orthorhombic GdSeCl (Pmmn, #59) by r²SCAN+rVV10 => largest atomic moment 6.96 μB, magnetisation 0.00 T, lead of parallel spins over the best other order -4 meV per magnetic atom
clinopyroxene MgGeO₃ (C2/c, #15) by HSE06 hybrid DFT => calculated band gap 4.59 eV; vs measured: MgGeO3 (Pbca): optical gap 5.68 eV (polycrystal, 295 K, diffuse reflectance)
Rb2GeF6 (P-3m1) by HSE06 hybrid DFT => calculated band gap 8.64 eV
cubic FeLi₄H₆ (Im3̄m, #229) by r2SCAN meta-GGA => net magnetic moment 0.00 μB/atom
triclinic WCuO₄ (P1̄, #2) by r²SCAN+rVV10 => net magnetic moment 0.00 μB/atom
trigonal GaCo₃Mn₂ (P3̄m1, #164) by r2SCAN meta-GGA => net magnetic moment 0.00 μB/atom
orthorhombic KB₂H₇ (P2₁2₁2₁, #19) by an optimally tuned hybrid (PBE-based) => calculated excess of the least direct gap over the band gap, by the optimally tuned hybrid 0.05 eV, tuned share of exact exchange at short range 51.4 %, spread of the Wannier function that it's tuned on 1.81 Å²
orthorhombic PdEuGe (Pnma, #62) by r2SCAN meta-GGA => net magnetic moment 0.00 μB/atom
monoclinic Te₂Cl (C2/m, #12) by HSEsol => calculated band gap 1.24 eV
Mn3Si (Pm-3n), no spin by GGA-PBE => formation energy -0.21 eV/atom; vs measured: Mn3Si (Fm-3m): formation enthalpy -114 kJ/mol (298 K)
Li10Fe2N7 (P1) by r2SCAN meta-GGA => calculated least direct gap 0.21 eV
Ta2N3 (Pnma) by GGA-PBE => density 10.64 g/cm³, energy above competing phases 279 meV/atom, cohesive energy 7.21 eV/atom, states at Fermi level 0.16 per eV per atom
trigonal Al₂CuNaO₄ (P3̄m1, #164) by r2SCAN meta-GGA => density 4.40 g/cm³, energy above competing phases 14 meV/atom, cohesive energy 5.48 eV/atom
rhombohedral Cs₆OTeBr₂ (R3, #146) by r²SCAN+rVV10 => volume 45.2 Å³/atom
LiNbO3-type SnMnO₃ by r²SCAN+U => formation energy -1.97 eV/atom
monoclinic ZrSeS₂ (P2₁/m, #11) by evGW0 => calculated band gap 1.74 eV
rhombohedral EuSrN (R3m, #160) by r²SCAN+rVV10 => formation energy -0.83 eV/atom
xenotime-type ScAsO₄ by HSE06 hybrid DFT => calculated least direct gap 5.99 eV
orthorhombic IrNiRe₂ (Cmcm, #63) by r2SCAN meta-GGA => bulk modulus 359 GPa
tetragonal Ti₃N₄ (I4/mmm, #139) by r2SCAN meta-GGA => density 4.62 g/cm³, cohesive energy 6.25 eV/atom, states at Fermi level 0.21 per eV per atom
KFe2F7 (Immm) by GGA-PBE => formation energy -2.36 eV/atom
AgTaO3 (Pnma) by HSE06 hybrid DFT => net magnetic moment 0.00 μB/atom
CsBaBr3 (Cmcm) by r²SCAN+rVV10 => energy above competing phases 60 meV/atom
cubic Ni₄LaSb₁₂ (Im3̄, #204) by r2SCAN meta-GGA => volume 23.5 Å³/atom